Relaxed structures from a DFT study of interstitial Pd in SrBi2Ta2O9 (Cmc21)

They can include metastable forms and reference structures, such as a clean host or a free molecule. Learned potentials proposed many of the starting structures, and made any amorphous part.

A periodic cell (Bi16O72PdSr8Ta16, charge +2), relaxed in r2SCAN with forces of up to 0.28 eV/Å left:
113
Lattice="0 0 -11.1166 0 11.1055 -5.5583 12.5713 -2.7764 0" pbc="T T T"
O 10.442 8.379 -15.512
O 1.732 8.363 -15.389
O 6.332 8.422 -15.196
O 12.566 3.939 -14.058
O 8.609 4.518 -14.07
O 3.981 7.296 -14.086
Ta 10.468 4.17 -13.989
Sr 12.556 6.928 -13.988
Ta 2.136 6.953 -14.001
Bi 5.145 9.706 -13.708
Bi 5.09 4.067 -13.618
Bi 7.641 6.742 -13.612
O 10.463 2.689 -12.718
O 2.124 5.466 -12.705
O 10.46 8.247 -12.726
O 1.739 2.695 -12.616
O 10.854 5.505 -12.611
O 1.717 8.255 -12.598
O 6.491 8.4 -12.523
O 6.292 5.525 -12.411
O 6.28 2.747 -12.296
O 8.589 6.576 -11.353
O 3.977 9.434 -11.379
O 8.593 1.016 -11.309
Ta 1.966 4.073 -11.3
O 0.009 4.408 -11.293
Ta 2.088 9.691 -11.251
O 0.002 9.916 -11.254
Sr 12.539 -1.454 -11.216
Ta 10.433 1.364 -11.218
Sr 12.539 4.177 -11.217
Ta 10.432 6.925 -11.222
O 3.946 3.863 -11.124
Bi 5.151 7.496 -11.107
Bi 7.597 -1.232 -10.792
Bi 7.454 4.321 -10.79
Bi 5.04 1.575 -10.715
O 10.88 0.036 -9.855
O 2.114 0.069 -9.944
O 10.464 2.831 -9.939
O 2.052 5.539 -9.896
O 10.444 8.395 -9.94
O 1.676 2.781 -9.849
Pd 4.06 5.408 -9.779
O 10.825 5.584 -9.836
O 1.763 8.36 -9.831
O 6.304 0.065 -9.575
O 6.122 5.607 -9.642
O 6.337 8.504 -9.62
O 6.328 2.801 -9.498
O 8.628 -1.002 -8.596
O 3.927 7.067 -8.578
O 12.558 -1.641 -8.523
Ta 10.474 -1.386 -8.452
O 3.955 1.686 -8.506
Ta 10.408 4.178 -8.451
O 8.57 4.511 -8.521
O 0.007 6.7 -8.539
Ta 2.074 1.397 -8.434
Sr 12.552 1.388 -8.417
Ta 1.987 6.98 -8.377
Sr 12.541 6.954 -8.435
Bi 7.625 1.22 -7.978
Bi 7.487 6.718 -7.972
Bi 5.096 9.608 -7.99
Bi 5.034 3.795 -7.749
O 2.044 -0.091 -7.178
O 10.464 2.694 -7.174
O 10.483 8.255 -7.171
O 10.856 -0.058 -7.065
O 1.707 2.727 -7.058
O 2.058 5.479 -7.126
O 10.872 5.481 -7.068
O 1.719 8.283 -7.04
O 6.316 -0.057 -6.804
O 6.298 8.23 -6.826
O 6.251 5.434 -6.744
O 6.43 2.624 -6.633
O 8.603 6.574 -5.851
O 3.966 9.348 -5.762
Sr 12.554 -1.422 -5.653
O 8.63 1.018 -5.745
Ta 10.488 1.379 -5.666
O 12.567 1.613 -5.715
O 3.942 3.746 -5.693
Ta 10.46 6.914 -5.683
O 12.569 7.139 -5.72
Ta 2.079 4.143 -5.638
Sr 12.553 4.162 -5.603
Ta 2.124 9.724 -5.639
Bi 7.658 -1.126 -5.198
Bi 7.565 4.308 -5.195
Bi 5.03 7.12 -5.216
Bi 5.045 1.498 -5.13
O 2.117 0.062 -4.409
O 10.471 2.835 -4.374
O 2.104 5.599 -4.354
O 10.87 0.029 -4.292
O 1.681 2.804 -4.268
O 10.816 5.587 -4.285
O 6.317 0.107 -3.97
O 6.308 2.878 -3.952
O 6.269 5.621 -4.006
O 8.631 -0.961 -2.967
O 3.958 1.725 -3.003
Ta 10.476 -1.37 -2.883
O 0.005 1.146 -2.948
Ta 2.112 1.345 -2.929
Sr 12.543 1.403 -2.905
Bi 7.561 1.26 -2.392
O 2.1 -0.097 -1.618
O 10.881 -0.042 -1.494
O 6.278 -0.078 -1.232

A periodic cell (Bi16O72PdSr8Ta16, charge +1, atomic moments summing to 1 μB), relaxed in r2SCAN with forces of up to 0.30 eV/Å left:
113
Lattice="0 0 -11.1166 0 11.1055 -5.5583 12.5713 -2.7764 0" pbc="T T T"
O 10.45 8.402 -15.498
O 1.679 8.386 -15.398
O 6.283 8.384 -15.077
O 12.537 3.945 -14.115
O 8.586 4.532 -14.11
Ta 1.977 7 -14.051
O 3.912 7.353 -14.064
Ta 10.422 4.176 -13.995
Sr 12.531 6.963 -13.978
Bi 7.514 6.76 -13.531
Bi 5.039 9.525 -13.514
O 10.451 2.688 -12.724
O 1.892 5.519 -12.679
O 10.448 8.235 -12.728
O 1.717 2.723 -12.608
O 10.854 5.485 -12.609
O 1.672 8.288 -12.611
Pd 4.021 5.776 -12.55
O 6.352 2.6 -12.364
O 6.238 5.42 -12.411
O 6.313 8.27 -12.289
O 8.619 0.955 -11.308
O 3.918 3.843 -11.294
O 8.602 6.56 -11.319
O 12.557 7.174 -11.288
O 3.947 9.38 -11.273
Sr 12.553 -1.405 -11.192
Ta 10.461 1.367 -11.207
O 12.539 1.588 -11.25
Ta 2.036 4.115 -11.171
Sr 12.553 4.138 -11.188
Ta 10.453 6.921 -11.22
Ta 2.075 9.7 -11.208
Bi 5.059 1.54 -10.754
Bi 7.508 4.377 -10.769
Bi 7.559 -1.251 -10.714
Bi 5.027 7.289 -10.537
O 2.091 0.074 -9.947
O 10.446 2.838 -9.938
O 2.075 5.602 -9.905
O 10.454 8.39 -9.941
O 10.853 0.034 -9.821
O 1.679 2.806 -9.816
O 10.858 5.588 -9.835
O 1.7 8.358 -9.833
O 6.279 0.084 -9.552
O 6.296 2.876 -9.587
O 6.263 5.66 -9.532
O 6.409 8.482 -9.421
O 12.566 -1.634 -8.491
O 8.608 -1.014 -8.517
O 3.949 1.752 -8.548
O 12.561 3.926 -8.493
O 8.597 4.531 -8.546
O 3.93 7.343 -8.48
Ta 10.465 -1.377 -8.427
Ta 2.104 1.378 -8.42
Sr 12.554 1.393 -8.395
Ta 10.441 4.179 -8.445
Ta 2.065 6.95 -8.415
Sr 12.552 6.945 -8.423
Bi 7.591 1.21 -8.007
Bi 5.039 3.992 -8.002
Bi 7.561 6.787 -7.965
Bi 5.048 9.593 -7.902
O 2.115 -0.094 -7.166
O 10.452 2.697 -7.166
O 10.452 8.242 -7.168
O 2.105 5.479 -7.137
O 10.838 5.497 -7.053
O 10.873 -0.061 -7.046
O 1.714 2.718 -7.041
O 1.672 8.278 -7.037
O 6.3 -0.068 -6.773
O 6.321 2.675 -6.843
O 6.272 5.462 -6.789
O 6.299 8.216 -6.729
O 8.627 0.985 -5.79
O 8.605 6.57 -5.752
O 3.941 9.354 -5.76
Ta 10.473 1.373 -5.659
O 12.567 1.621 -5.716
O 3.968 3.791 -5.748
Ta 2.128 4.142 -5.657
Sr 12.528 4.148 -5.666
Ta 10.463 6.93 -5.656
O 12.55 7.177 -5.725
Ta 2.096 9.73 -5.684
Sr 12.566 -1.4 -5.638
Bi 5.135 1.432 -5.343
Bi 7.607 4.363 -5.276
Bi 7.613 -1.215 -5.195
Bi 5.057 7.068 -5.226
O 2.065 0.071 -4.385
O 10.434 2.838 -4.378
O 10.862 0.036 -4.276
O 1.708 2.82 -4.261
O 2.115 5.604 -4.346
O 10.835 5.591 -4.276
O 6.462 2.733 -4.148
O 6.289 5.597 -4.053
O 6.306 0.062 -4.012
O 8.633 -1.018 -2.972
O 3.975 1.687 -2.991
O 12.569 -1.628 -2.936
Ta 10.49 -1.385 -2.876
Ta 2.105 1.404 -2.894
Sr 12.551 1.391 -2.872
Bi 5.167 3.688 -2.684
Bi 7.646 1.12 -2.408
O 2.099 -0.087 -1.621
O 10.865 -0.056 -1.493
O 6.319 -0.125 -1.198

A periodic cell (Bi16O72PdSr8Ta16), relaxed in r2SCAN with forces of up to 0.24 eV/Å left:
113
Lattice="0 0 -11.1166 0 11.1055 -5.5583 12.5713 -2.7764 0" pbc="T T T"
O 10.457 8.418 -15.518
O 1.706 8.38 -15.39
O 6.317 8.415 -15.136
O 12.569 3.927 -14.061
O 8.624 4.538 -14.097
O 3.962 7.315 -14.102
Ta 10.477 4.178 -13.995
Ta 2.122 6.962 -14.005
Sr 0.002 9.721 -13.979
Bi 5.033 3.979 -13.563
Bi 7.567 6.747 -13.556
Bi 5.096 9.614 -13.599
O 10.43 2.684 -12.74
O 2.122 5.469 -12.73
O 10.455 8.243 -12.744
O 10.87 5.494 -12.611
O 1.709 8.27 -12.607
O 6.264 5.473 -12.358
O 6.384 8.306 -12.401
O 6.317 2.69 -12.331
O 3.853 3.494 -11.566
O 8.618 1.001 -11.288
O 12.547 1.63 -11.341
Ta 1.998 4.109 -11.285
O 8.618 6.553 -11.35
O 12.56 7.177 -11.292
O 3.961 9.401 -11.326
Sr 12.543 -1.43 -11.201
Ta 10.46 1.374 -11.221
Sr 12.563 4.172 -11.195
Ta 10.459 6.932 -11.226
Ta 2.099 9.71 -11.235
Bi 7.58 -1.236 -10.764
Bi 5.084 1.528 -10.778
Bi 5.11 7.312 -10.85
Bi 7.535 4.362 -10.741
O 2.108 0.082 -9.961
O 10.479 2.852 -9.951
Pd 4.056 4.965 -9.992
O 10.415 8.407 -9.965
O 1.664 2.807 -9.851
O 1.923 5.637 -9.926
O 10.894 0.056 -9.838
O 10.855 5.603 -9.837
O 1.694 8.388 -9.844
O 6.305 5.731 -9.591
O 6.308 0.036 -9.523
O 6.338 2.822 -9.54
O 6.354 8.501 -9.529
O 12.566 -1.643 -8.509
O 8.641 -0.996 -8.547
Ta 2.1 1.403 -8.451
O 3.958 1.731 -8.497
O 12.543 3.97 -8.455
O 8.61 4.548 -8.545
O 3.927 7.474 -8.494
Ta 10.49 -1.373 -8.442
Sr 0.008 4.206 -8.427
Ta 10.46 4.183 -8.441
Sr 12.557 6.928 -8.417
Ta 2.104 6.98 -8.433
Bi 7.6 1.193 -7.983
Bi 7.548 6.762 -7.968
Bi 5.029 9.549 -7.958
Bi 5.05 3.865 -7.799
O 2.079 -0.082 -7.187
O 10.434 2.686 -7.185
O 2.143 5.49 -7.166
O 10.45 8.243 -7.179
O 10.888 -0.05 -7.057
O 1.702 2.738 -7.07
O 10.827 5.501 -7.041
O 1.679 8.281 -7.041
O 6.306 -0.083 -6.773
O 6.291 5.459 -6.754
O 6.302 8.239 -6.775
O 6.4 2.623 -6.678
O 8.642 0.994 -5.755
O 0.009 4.426 -5.753
O 3.951 9.351 -5.762
Sr 0.003 1.367 -5.657
Ta 10.485 1.381 -5.67
O 3.949 3.766 -5.73
Ta 2.092 4.159 -5.664
O 8.607 6.579 -5.73
Ta 10.455 6.93 -5.659
O 12.562 7.171 -5.728
Ta 2.103 9.71 -5.666
Sr 12.566 4.177 -5.643
Bi 7.623 -1.168 -5.175
Bi 5.072 1.508 -5.155
Bi 7.572 4.334 -5.177
Bi 5.046 7.104 -5.205
O 2.1 0.085 -4.413
O 10.473 2.85 -4.394
O 2.108 5.624 -4.384
O 10.887 0.045 -4.29
O 1.676 2.826 -4.288
O 10.861 5.604 -4.271
O 6.33 0.123 -3.984
O 6.327 2.86 -3.971
O 6.285 5.646 -4.012
O 12.548 -1.67 -2.993
O 8.636 -0.98 -2.992
O 3.931 1.757 -2.995
Ta 10.483 -1.38 -2.888
Ta 2.084 1.39 -2.905
Sr 12.543 1.411 -2.895
Bi 7.577 1.235 -2.394
O 2.099 -0.087 -1.629
O 10.862 -0.061 -1.496
O 1.58 2.697 -1.538
O 6.312 -0.08 -1.19

A periodic cell (Bi16O72PdSr8Ta16), relaxed in r2SCAN with forces of up to 0.25 eV/Å left:
113
Lattice="0 0 -11.1166 0 11.1055 -5.5583 12.5713 -2.7764 0" pbc="T T T"
O 10.455 8.413 -15.511
O 1.707 8.367 -15.397
O 6.32 8.416 -15.143
O 12.566 3.926 -14.058
O 8.624 4.54 -14.103
O 3.964 7.314 -14.1
Ta 10.481 4.177 -13.996
Ta 2.127 6.96 -14.007
Sr 0.003 9.721 -13.984
Bi 5.029 3.98 -13.566
Bi 7.571 6.741 -13.566
Bi 5.101 9.616 -13.61
O 10.429 2.687 -12.735
O 2.122 5.49 -12.707
O 10.457 8.248 -12.737
O 10.868 5.496 -12.613
O 1.708 8.281 -12.615
O 6.26 5.483 -12.357
O 6.392 8.309 -12.412
O 6.313 2.69 -12.339
O 3.86 3.508 -11.563
O 8.614 1.006 -11.279
O 12.548 1.628 -11.339
Ta 1.995 4.107 -11.288
O 8.617 6.553 -11.349
O 12.561 7.172 -11.285
O 3.964 9.399 -11.335
Sr 12.545 -1.43 -11.21
Ta 10.455 1.374 -11.222
Sr 12.567 4.169 -11.196
Ta 10.462 6.932 -11.226
Ta 2.105 9.704 -11.238
Bi 5.129 7.298 -10.88
Bi 7.576 -1.233 -10.772
Bi 5.089 1.53 -10.793
Bi 7.553 4.359 -10.738
Pd 4.034 4.986 -9.972
O 10.413 8.402 -9.959
O 2.112 0.062 -9.935
O 1.67 2.798 -9.856
O 10.484 2.847 -9.946
O 1.915 5.622 -9.902
O 10.895 0.052 -9.842
O 10.856 5.601 -9.839
O 1.706 8.374 -9.847
O 6.304 5.724 -9.594
O 6.306 0.039 -9.527
O 6.338 2.822 -9.546
O 6.354 8.488 -9.534
O 8.609 4.546 -8.562
O 12.566 -1.643 -8.508
O 8.641 -0.994 -8.548
Ta 2.101 1.403 -8.451
O 3.957 1.737 -8.48
O 12.537 3.972 -8.451
Ta 10.491 -1.372 -8.444
Sr 0.005 4.208 -8.433
Ta 10.465 4.183 -8.442
Sr 12.559 6.929 -8.424
Ta 2.111 6.981 -8.43
O 3.929 7.479 -8.443
Bi 7.604 1.188 -7.988
Bi 7.543 6.768 -7.975
Bi 5.024 9.545 -7.96
Bi 5.049 3.859 -7.808
O 2.075 -0.062 -7.16
O 10.427 2.691 -7.179
O 10.447 8.248 -7.171
O 10.889 -0.047 -7.06
O 1.692 2.751 -7.078
O 2.13 5.509 -7.14
O 10.821 5.504 -7.043
O 1.666 8.294 -7.048
O 6.305 -0.082 -6.776
O 6.288 5.465 -6.756
O 6.308 8.245 -6.779
O 6.403 2.623 -6.682
O 8.642 0.987 -5.756
O 3.948 9.35 -5.779
Sr 0.004 1.363 -5.663
Ta 10.486 1.379 -5.67
O 3.945 3.761 -5.738
Ta 2.09 4.154 -5.667
Sr 12.566 4.174 -5.65
O 0.004 4.425 -5.744
O 8.604 6.578 -5.721
Ta 10.452 6.93 -5.658
O 12.561 7.173 -5.722
Ta 2.099 9.707 -5.669
Bi 7.63 -1.168 -5.173
Bi 5.082 1.508 -5.17
Bi 7.576 4.34 -5.175
Bi 5.056 7.102 -5.215
O 2.1 0.063 -4.388
O 10.469 2.844 -4.388
O 2.107 5.603 -4.361
O 10.885 0.04 -4.292
O 1.673 2.812 -4.295
O 10.864 5.6 -4.274
O 6.333 0.124 -3.991
O 6.331 2.857 -3.973
O 6.286 5.645 -4.015
O 12.542 -1.668 -2.986
O 8.634 -0.982 -2.996
O 3.932 1.761 -2.988
Ta 10.483 -1.381 -2.888
Ta 2.088 1.39 -2.909
Sr 12.542 1.41 -2.9
Bi 7.572 1.237 -2.406
O 2.092 -0.066 -1.605
O 10.856 -0.057 -1.498
O 1.582 2.71 -1.545
O 6.307 -0.071 -1.19

A periodic cell (Bi36O162PdSr18Ta36, charge +2), relaxed in r2SCAN with forces of up to 0.12 eV/Å left:
253
Lattice="12.5713 8.3291 0 12.5713 -8.3291 0 0 0 -16.6749" pbc="T T T"
Bi 7.558 -1.212 -16.307
Bi 20.129 1.531 -16.255
Bi 5.013 1.573 -16.303
Bi 7.571 4.31 -16.307
Bi 17.601 4.335 -16.312
Bi 17.609 -1.298 -16.214
O 10.431 -2.706 -15.524
O 14.672 -2.697 -15.524
O 2.134 0.092 -15.517
O 23.008 0.066 -15.52
O 14.686 2.841 -15.501
O 10.459 2.854 -15.521
O 10.826 -5.506 -15.409
O 14.255 -5.5 -15.399
O 10.862 0.046 -15.405
O 14.245 0.038 -15.389
O 10.89 5.6 -15.398
O 14.283 5.609 -15.405
O 6.309 -2.684 -15.141
O 18.879 -2.714 -15.085
O 6.276 0.096 -15.132
O 18.873 0.07 -15.059
O 6.295 2.86 -15.106
O 18.84 2.861 -15.1
O 12.562 -7.187 -14.1
O 12.557 -1.643 -14.076
O 8.61 -1.004 -14.125
O 16.519 -1.033 -14.096
O 21.184 1.75 -14.079
O 3.942 1.789 -14.103
O 12.582 3.922 -14.08
O 8.629 4.545 -14.102
O 16.53 4.551 -14.122
Ta 10.47 -6.936 -14.011
Ta 14.667 -6.92 -14.011
Sr 12.545 -4.16 -14.005
Ta 10.462 -1.379 -14.015
Ta 14.658 -1.382 -14.008
Sr 12.565 1.398 -13.98
Ta 10.476 4.181 -14.009
Ta 14.681 4.18 -14.007
Sr 12.575 6.945 -13.986
Bi 5.041 -1.557 -13.556
Bi 7.542 1.23 -13.556
Bi 7.549 -4.335 -13.549
Bi 17.612 -4.328 -13.535
Bi 20.14 -1.56 -13.501
Bi 17.603 1.215 -13.522
O 10.439 -2.857 -12.741
O 14.678 -2.87 -12.748
O 2.109 -0.073 -12.743
O 23.035 -0.086 -12.736
O 10.465 2.697 -12.742
O 14.703 2.706 -12.726
O 10.871 -5.609 -12.625
O 14.242 -5.611 -12.623
O 10.859 -0.055 -12.625
O 14.272 -0.058 -12.618
O 10.879 5.496 -12.617
O 14.282 5.503 -12.621
O 6.311 -2.868 -12.38
O 6.286 -0.087 -12.355
O 18.849 -2.861 -12.32
O 18.888 -0.079 -12.31
O 6.308 2.695 -12.339
O 18.851 2.69 -12.343
O 8.617 -4.557 -11.328
O 16.513 -4.581 -11.341
Ta 14.657 -4.198 -11.256
O 12.568 -3.922 -11.305
O 3.964 -1.762 -11.341
O 21.198 -1.779 -11.32
O 8.619 1.017 -11.333
O 16.528 0.998 -11.315
O 12.575 1.633 -11.301
O 12.579 7.174 -11.294
Sr 12.561 -6.961 -11.207
Ta 10.468 -4.18 -11.235
Ta 2.112 -1.397 -11.235
Sr 12.56 -1.397 -11.22
Ta 10.471 1.382 -11.24
Ta 14.68 1.374 -11.231
Sr 12.589 4.158 -11.206
Ta 10.48 6.924 -11.23
Bi 7.605 -1.189 -10.829
Bi 17.606 -1.211 -10.754
Bi 5.02 1.613 -10.789
Bi 20.134 1.56 -10.81
Bi 17.612 4.362 -10.793
Bi 7.555 4.362 -10.74
O 10.456 -2.702 -9.959
O 14.696 -2.707 -9.986
O 2.122 0.077 -9.962
O 23.027 0.07 -9.959
O 10.885 0.053 -9.857
O 10.463 2.849 -9.95
O 14.687 2.838 -9.939
O 10.869 -5.503 -9.847
O 14.266 -5.499 -9.846
O 14.27 0.047 -9.843
O 10.883 5.6 -9.842
O 14.3 5.601 -9.84
O 6.323 -2.643 -9.657
O 6.315 0.101 -9.585
O 18.882 0.112 -9.552
O 6.298 2.87 -9.553
O 18.851 2.855 -9.59
O 18.85 -2.674 -9.542
O 8.638 -0.96 -8.593
O 16.525 -1.02 -8.582
O 3.957 1.765 -8.556
O 21.2 1.783 -8.562
O 12.566 -7.182 -8.537
Ta 10.481 -6.934 -8.456
Ta 14.675 -6.92 -8.46
O 12.58 -1.622 -8.525
Ta 10.469 -1.363 -8.464
Ta 14.69 -1.42 -8.508
Sr 12.56 1.413 -8.486
O 12.583 3.936 -8.508
Ta 10.481 4.188 -8.456
Ta 14.713 4.186 -8.455
O 16.557 4.533 -8.55
O 8.627 4.561 -8.537
Sr 12.557 -4.155 -8.433
Sr 12.587 6.947 -8.434
Bi 5.147 -1.367 -8.194
Bi 7.655 -4.366 -8.064
Bi 17.673 1.291 -8.065
Bi 17.589 -4.31 -7.97
Bi 20.106 -1.54 -7.961
Bi 7.566 1.306 -8.013
O 14.685 -2.859 -7.195
O 10.461 -2.836 -7.182
O 2.09 -0.068 -7.185
O 23.042 -0.077 -7.175
O 10.482 2.711 -7.175
O 14.708 2.704 -7.156
O 10.867 -5.602 -7.073
O 14.266 -5.607 -7.071
O 14.31 -0.07 -7.072
O 10.875 -0.031 -7.067
O 10.875 5.509 -7.061
O 14.309 5.496 -7.051
O 6.481 -2.668 -6.985
O 18.874 2.757 -6.872
O 18.821 -2.826 -6.763
O 6.287 0.013 -6.831
O 18.857 -0.025 -6.761
O 6.323 2.751 -6.778
O 8.603 -4.526 -5.837
O 16.52 -4.542 -5.795
O 12.565 -3.939 -5.752
O 21.184 -1.756 -5.776
O 3.984 -1.66 -5.806
O 8.606 1.084 -5.767
Ta 14.56 1.301 -5.752
O 12.595 1.647 -5.751
Sr 12.561 -6.948 -5.653
Ta 10.448 -4.182 -5.684
Ta 14.665 -4.182 -5.681
Ta 2.095 -1.379 -5.686
Sr 12.541 -1.441 -5.673
Ta 10.456 1.386 -5.68
Sr 12.572 4.185 -5.683
Ta 10.455 6.927 -5.676
O 12.59 7.159 -5.731
O 16.531 1.111 -5.582
Bi 17.703 4.735 -5.59
Bi 17.622 -1.228 -5.156
Bi 7.619 -1.111 -5.213
Bi 20.039 1.53 -5.217
Bi 5.023 1.578 -5.212
Bi 7.514 4.324 -5.221
O 10.45 -2.699 -4.412
O 14.672 -2.709 -4.409
O 2.1 0.073 -4.399
O 23.039 0.067 -4.399
O 14.649 2.775 -4.353
O 10.492 2.852 -4.4
O 10.837 -5.502 -4.293
O 14.275 -5.506 -4.291
O 14.247 0.016 -4.304
O 10.879 0.056 -4.308
O 10.867 5.597 -4.284
O 14.336 5.592 -4.282
Pd 16.654 2.645 -4.222
O 6.333 -2.608 -4.095
O 18.708 2.821 -4.08
O 18.827 -2.719 -3.989
O 18.906 0.024 -3.956
O 6.274 0.119 -4.01
O 6.299 2.868 -4.002
O 12.56 -7.166 -2.97
O 12.557 -1.634 -2.967
O 16.518 -1.075 -2.966
O 8.627 -0.971 -3.037
O 3.949 1.752 -3.014
O 21.163 1.757 -3.01
O 12.596 3.911 -3
O 16.513 4.308 -3.019
O 8.614 4.508 -2.969
Ta 14.67 -6.924 -2.896
Sr 12.557 -4.172 -2.883
Ta 10.469 -1.379 -2.902
Ta 14.649 -1.395 -2.899
Sr 12.564 1.379 -2.865
Ta 23.014 1.401 -2.903
Ta 10.455 4.178 -2.897
Sr 12.561 6.985 -2.889
Ta 14.574 4.209 -2.834
Bi 7.484 -4.419 -2.4
Bi 17.599 -4.343 -2.414
Bi 20.149 -1.625 -2.398
Bi 5.094 -1.527 -2.443
Bi 7.543 1.243 -2.423
Bi 17.595 1.004 -2.195
O 14.647 -2.866 -1.624
O 10.44 -2.848 -1.632
O 2.104 -0.079 -1.626
O 23.016 -0.085 -1.627
O 10.491 2.699 -1.624
O 14.637 2.705 -1.583
O 10.853 -5.609 -1.516
O 14.272 -5.609 -1.503
O 10.865 -0.052 -1.512
O 14.281 -0.051 -1.516
O 10.911 5.489 -1.519
O 14.277 5.514 -1.497
O 6.293 -2.894 -1.258
O 6.28 -0.11 -1.256
O 18.862 -2.926 -1.21
O 18.822 2.626 -1.175
O 6.284 2.659 -1.215
O 18.967 -0.206 -1.081
O 8.597 -4.544 -0.286
O 16.514 -4.545 -0.199
O 12.546 -3.937 -0.185
O 3.955 -1.762 -0.233
O 21.225 -1.847 -0.221
O 8.613 1.017 -0.222
O 12.57 1.61 -0.168
O 12.578 7.187 -0.183
Sr 12.553 -6.942 -0.105
Ta 10.452 -4.18 -0.13
Ta 14.664 -4.181 -0.116
Ta 2.119 -1.37 -0.096
Sr 12.559 -1.409 -0.099
O 16.507 0.958 -0.143
Ta 10.464 1.371 -0.114
Ta 14.643 1.366 -0.094
Sr 12.564 4.146 -0.057
Ta 10.488 6.922 -0.119
